Task: estimate the DFT-PBEsol result for PtHfSi (F-43m, No. 216) (+2.4% biaxial strain parallel to (001), zero out-of-plane strain).
Answer: hole mass (harmonic mean over directions) 0.396 m_e, energy relative to the unstrained cell 23.43 meV/atom and mean in-plane stress, positive in tension 8.216 GPa

When unstrained InP (zincblende, F-43m) is measured, the hole mass is 0.6 m_e.
Task: estimate the PW91 result for zinc-blende InP (F-43m) (+1% biaxial strain in the (111) plane) (remark: doubtful: the gap is so narrow that the bands may be inverted).
Answer: hole mass (harmonic mean over directions) 0.077 m_e

Q: What does DFT-PBE give for ZrSiC2 (R3m, No. 160) (+2.25% [0001] uniaxial strain, lateral dimensions fixed)?
A: The hole mass (harmonic mean over directions) is 0.760 m_e.

Q: What does revPBE give for AlB2N3 (I-4m2, No. 119) ((001) plane strained biaxially by -1.6%) (remark: doubtful)?
A: The hole mass (harmonic mean over directions) is 0.778 m_e.

Q: What does DFT-PBEsol give for ordered K0.75Na0.25MgSb (I4mm, No. 107) (remark: doubtful)?
A: The hole mass (harmonic mean over directions) is 0.309 m_e.

Q: What does DFT-r2SCAN give for CuYO2 (R-3m, No. 166) (at the lattice parameters of LaCuO2)?
A: The hole mass (harmonic mean over directions) is 1.807 m_e.

Q: What does LAK give for GaYN2 (P-4m2, No. 115) ((110) plane strained biaxially by -0.75%)?
A: The hole mass (harmonic mean over directions) is 1.489 m_e, the energy relative to the unstrained cell is 0.664 meV/atom and the mean in-plane stress, positive in tension is -0.921 GPa.

Task: estimate the SCAN result for HfNiSi (F-43m).
Answer: hole mass (harmonic mean over directions) 0.676 m_e, shear modulus (Hill average) 99.23 GPa, Young's modulus (Hill average) 249.4 GPa, elastic constant C11 303.4 GPa and elastic constant C12 104.6 GPa

In the lab, ZnSe (zincblende, F-43m) at ambient pressure shows a hole mass of 0.6 m_e (300 K).
Q: What does DFT-PBEsol give for zinc-blende ZnSe (at a pressure of 1 GPa)?
A: The hole mass (harmonic mean over directions) is 0.224 m_e.

Task: estimate the LDA (VWN) result for ZnBeS2 (P3m1, No. 156) (uniaxially strained by +1% along [0001]).
Answer: hole mass (harmonic mean over directions) 0.530 m_e

Q: What does GLLB-SC give for Mg2BaSb2 (P-3m1, No. 164)?
A: The hole mass (harmonic mean over directions) is 0.275 m_e.

Task: estimate the DFT (LDA) result for ordered Ga0.5Al0.5As (I-42d, No. 122) (at the lattice parameters of GaAlP2).
Answer: hole mass (harmonic mean over directions) 0.201 m_e

Task: estimate the WC result for rock-salt magnesium monoxide ((111) plane strained biaxially by -1.2%).
Answer: hole mass (harmonic mean over directions) 0.851 m_e, energy relative to the unstrained cell 3.380 meV/atom and mean in-plane stress, positive in tension -4.904 GPa

Experiment gives CdSe (P63mc) a hole mass of 0.6 m_e (density-of-states).
Task: estimate the DFT (LDA) result for wurtzite CdSe (P63mc).
Answer: hole mass (harmonic mean over directions) 0.141 m_e

Task: estimate the RPBE result for B2AsSb (R3m, No. 160) (uniaxially strained by -0.75% along [0001]).
Answer: hole mass (harmonic mean over directions) 0.215 m_e, energy relative to the unstrained cell 0.765 meV/atom and uniaxial stress, positive in tension -1.944 GPa

Task: estimate the DFT (LDA) result for GaBP2 (P3m1) (remark: doubtful: the gap is so narrow that the bands may be inverted).
Answer: hole mass (harmonic mean over directions) 0.311 m_e

Q: What does DFT-r2SCAN give for ordered Ge0.25Si0.75 (P3m1, No. 156) (uniaxially strained by -0.5% along [0001])?
A: The hole mass (harmonic mean over directions) is 0.215 m_e, the energy relative to the unstrained cell is 0.355 meV/atom and the uniaxial stress, positive in tension is -1.057 GPa.

Experiment gives unstrained C (diamond, Fd-3m) a hole mass of 0.75 m_e (Hall effective mass).
Task: estimate the PBE+D4 result for C (Fd-3m) (+1.6% uniaxial strain along [001], other dimensions held).
Answer: hole mass (harmonic mean over directions) 0.341 m_e, energy relative to the unstrained cell 4.784 meV/atom and uniaxial stress, positive in tension 16.80 GPa

Task: estimate the DFT-r2SCAN result for Na3As-type trilithium phosphide ((11-20) plane strained biaxially by -1%).
Answer: hole mass (harmonic mean over directions) 0.678 m_e, energy relative to the unstrained cell 1.047 meV/atom and mean in-plane stress, positive in tension -1.099 GPa

Q: What does DFT-r2SCAN give for PbSb2O6 (P-31m)?
A: The hole mass (harmonic mean over directions) is 0.679 m_e.

Task: estimate the WC result for ZnCd2SeTe2 (I-4m2, No. 119).
Answer: hole mass (harmonic mean over directions) 0.134 m_e

Q: What does DFT-r2SCAN give for ZnSr2N2 (I4/mmm, No. 139) (remark: doubtful)?
A: The hole mass (harmonic mean over directions) is 0.819 m_e.

Q: What does DFT-PBE give for ordered AlP0.5As0.5 (P3m1, No. 156) (+2.4% biaxial strain parallel to (11-20), zero out-of-plane strain)?
A: The hole mass (harmonic mean over directions) is 0.293 m_e, the energy relative to the unstrained cell is 13.63 meV/atom and the mean in-plane stress, positive in tension is 3.948 GPa.

Q: What does DFT-PBEsol give for cubic aluminium arsenide (uniaxially strained by -1% along [111])?
A: The hole mass (harmonic mean over directions) is 0.235 m_e, the energy relative to the unstrained cell is 0.917 meV/atom and the uniaxial stress, positive in tension is -1.247 GPa.

Q: What does DFT-PBEsol give for wurtzite SiGe (P63mc)?
A: The hole mass (harmonic mean over directions) is 0.171 m_e, the shear modulus (Hill average) is 57.14 GPa, the Young's modulus (Hill average) is 138.9 GPa, the elastic constant C11 is 167.2 GPa and the elastic constant C12 is 45.04 GPa.

Task: estimate the DFT-r2SCAN result for boron thiophosphate (BPS4) (I-4, No. 82).
Answer: hole mass (harmonic mean over directions) 0.557 m_e

Task: estimate the GLLB-SC result for calcite-type AlBO3 (R-3c).
Answer: hole mass (harmonic mean over directions) 1.451 m_e

As measured, unstrained ZnS (P63mc) has a hole mass of 1.4 m_e (along c, top), a shear modulus of 33.3 GPa (single crystal), a Young's modulus of 87.3 GPa (single crystal), a C11 of 122 GPa (single crystal, ultrasonic) and a C12 of 59 GPa (single crystal, ultrasonic).
Q: What does DFT-PBEsol give for 2H-zinc monosulfide ((0001) plane strained biaxially by -1%)?
A: The hole mass (harmonic mean over directions) is 0.426 m_e, the shear modulus (Hill average) is 33.94 GPa, the Young's modulus (Hill average) is 89.76 GPa, the elastic constant C11 is 132.0 GPa and the elastic constant C12 is 65.70 GPa.

Q: What does DFT-PBEsol give for zinc-blende aluminum monophosphide (F-43m, No. 216) (at a pressure of 4 GPa)?
A: The hole mass (harmonic mean over directions) is 0.351 m_e, the shear modulus (Hill average) is 45.53 GPa, the Young's modulus (Hill average) is 119.0 GPa, the elastic constant C11 is 142.7 GPa and the elastic constant C12 is 83.06 GPa.

Task: estimate the DFT (LDA) result for rhombohedral barium metatitanate (+3% [0001] uniaxial strain, lateral dimensions fixed) (remark: doubtful).
Answer: hole mass (harmonic mean over directions) 1.179 m_e

Q: What does DFT-PBEsol give for rubidium dichloroiodate (RbICl2) (R-3m, No. 166) (at the lattice parameters of CsICl2)?
A: The hole mass (harmonic mean over directions) is 1.367 m_e.

Task: estimate the DFT-PBEsol result for AlGa2N3 (P3m1, No. 156) ((0001) plane strained biaxially by +2%).
Answer: hole mass (harmonic mean over directions) 0.475 m_e, shear modulus (Hill average) 107.5 GPa, Young's modulus (Hill average) 265.8 GPa, elastic constant C11 336.9 GPa and elastic constant C12 89.82 GPa